At the PBE level, a free-standing 2D crystal of WMoO6 (Pmn2_1) (thickness 1 layer) (remark: doubtful: it includes the strain energy of another functional's geometry) shows a formation energy of -2.03 eV per atom.
As measured, LiAlO2 (P41212) has a volume of 10.43 Å³/atom (345 K, diffraction). According to PBE, α-LiAlO2 has a volume of 8.3 Å³ per atom.
At the PBEsol level, a neutral As-on-In antisite in InGaAlAs3 (P3m1) (24-atom cell) shows a mean outward shift of the defect site's first shell of neighbours of 0.006 Å and a largest shift of a host atom of 0.077 Å.
In the lab, bulk Ag (Fm-3m) shows a band gap of 0 eV (a metal, no gap). At the LDA level, Ag(001) (film 8.1 angstroms in thickness) shows a calculated band gap of 0.00 eV.
According to revPBE+D3(BJ), SnSSe (P3m1) has a calculated smallest direct gap of 0.859 eV.
At the LDA level, MnFeAl2 (P4/mmm) shows a density of states within about 0.2 eV of the Fermi level of 0.857 states/eV per atom, a mean Fermi velocity of 2.640 10⁵ m/s, a spin polarisation near the Fermi level of -50.37 % and a largest spin moment on one atom of 2.013 μB.
According to PW91, MgAg2(001) (Cmcm) (film 11.9 angstroms in thickness) has a density of states within about 0.2 eV of the Fermi level of 0.342 states/eV per atom.
At the LDA level, ZrTiSi2 (Pmn2_1) shows a volume of 15.6 Å³ per atom.
At the PBEsol level, the (111) surface of NaPb3 (Pm-3m) (11.2 Å film) shows a work function of 3.47 eV.
According to PBE, germanium incorporated on the silicon sublattice (next to 1 Mo, 6 Si, 4 Ti and 1 W) in Ti2WMoSi4 (Pmm2) (12.5% Ge-doped, at a (001) biaxial strain of +1.5% (ordered structure's axes)) has a density of states within about 0.4 eV of the Fermi level of 0.441 states/eV per atom.
According to MACE-MPA-0 (machine-learned potential), Cu2NiSn (Ama2) has a shear modulus (Hill average) of 44.35 GPa and a Young's modulus (Hill average) of 118.8 GPa.
According to PBEsol, MgZnSe2(11-20) (P3m1) (film 6.1 angstroms in thickness) has a surface energy of 0.43 J/m².
According to r2SCAN, N substituting for O in a sheet of Tl2O (25% N) has an electron affinity of 4.43 eV.
At the PET-MAD-S 1.6+D3(BJ) (machine-learned potential) level, phosphorus incorporated on the sulfur sublattice in Cd4Se3S (P-43m) (1-in-4 replacement) shows a substitution energy of 2.10 eV.
At the PBE level, VTaC2(10-10) (R-3m) (film 5.2 angstroms in thickness) shows a density of states within about 0.2 eV of the Fermi level of 0.490 states/eV per atom.
According to LDA, a neutral hydrogen interstitial defect in tetragonal YOCl (24-atom simulation cell) (remark: doubtful) has a calculated widest gap near the Fermi level of 4.516 eV.
At the PBE level, MoWSi4 (P4/nmm) shows a bulk modulus of 212 GPa.
At the PBEsol+D3(BJ) level, antifluorite Mg2Sn(111) (film 15.6 angstroms in thickness) shows an electron affinity of 3.19 eV.
According to LDA, beta-Ge3N4(0001) (film 6.2 angstroms in thickness) has an ionization potential of 6.36 eV.
At the HSE06@PBE level, Pb6S5Se(100) (C2/m) (film 12.6 angstroms in thickness) shows a calculated smallest direct gap of 1.444 eV.
At the PBEsol level, FeB(001) (Pnma) (film 4.0 angstroms in thickness) shows a mean distance to the nearest neighbour of 1.862 Å, a distance between the film's outermost nuclei of 2.855 Å and a shortest distance between two atoms of 1.678 Å.
At the PET-MAD-S 1.6 (machine-learned potential) level, zirconium incorporated on the tantalum sublattice (3-fold site) in Ta2NbN3 (P-6) (1-in-12 replacement) shows a substitution energy of -0.65 eV.
According to PET-OMAD-S (machine-learned potential), Ti2CN(11-20) (R-3m) (film 7.5 angstroms in thickness) has a surface energy of 3.50 J/m².
According to PBEsol, Sb substituting for Ge in Sn2GeSiO8 (P2) (1 in 4) (remark: doubtful) has a substitution energy of 2.30 eV.
According to LDA, Ti2InN (P63/mmc) has a density of states within about 0.4 eV of the Fermi level of 0.519 states/eV per atom.
At the PBEsol level, a neutral hafnium vacancy defect (site 2 of 2) in Hf4TiN5 (C2/m) (30-atom simulation cell) shows a mean outward shift of the defect site's first shell of neighbours of 0.083 Å and a largest shift of a host atom of 0.140 Å.
According to PBE, Ag2PdO2(010) (Immm) (film 9.1 angstroms in thickness) has a surface energy of 0.70 J/m².
According to LAK, Te3Se5 (Pm-3m) has a formation energy of 0.34 eV per atom.
According to PBEsol, tin incorporated on the thallium sublattice (site 5 of 5) in Li6CdTl5 (P3m1) (1-in-15 replacement) has a lattice constant a of 4.782 Å, a lattice constant c of 12.20 Å, a mean distance from the doped site to its 14 nearest neighbours of 3.130 Å and a change in volume per atom of -0.207 %.
In the lab, GaPO4 (P3121) shows a band gap of 7.1 eV. According to PBE0@PBE, GaPO4 (I-4) has a calculated smallest direct gap of 7.786 eV.
At the rSCAN level, arsenic incorporated on the phosphorus sublattice (next to 4 Ga) in Ga3AlP4 (P-4m2) (1-in-16 replacement) (remark: doubtful: it includes the strain energy of another functional's geometry) shows a substitution energy of 0.15 eV.
At the PBEsol level, a thin (100)-oriented layer of YPO4 (t ≈ 10 Å, outermost O atoms replaced with S) shows an ionization potential of 5.50 eV.